DFT results

Compound & Space group & Case & Theory & Remark & Magnetization M [Bohr magnetons per atom] & experiment \\
\hline
L10 CoPt & - & +0.5% uniaxial strain along [001] & optB88-vdW & - & 1.09 & unstrained CoPt (P4/mmm): net moment 1.2 μB/atom \\
Ni8N & #225 & +1.5% uniaxial strain along [001], other dimensions held & DFT-PBEsol & - & 0.26 & - \\
RuFe2AlC & #123 & spins parallel & N12 & - & 0.23 & - \\
Zn3PrBi2 & #164 & +1.2% biaxial strain in the (0001) plane & DFT-PBEsol & - & 0.43 & - \\
FeIr7 & #225 & - & DFT-PBEsol & not the ground state & 0.41 & - \\
TiRuO3 & #166 & - & DFT-r2SCAN & - & 0.00 & - \\
Y2Mo2O7 & #227 & +1.6% uniaxial strain along [001] & DFT-HSE06 & - & 0.36 & - \\
Mn2IrCo2PdGa2 & P-4m2 & at 2 GPa & DFT-PBEsol & - & 1.13 & - \\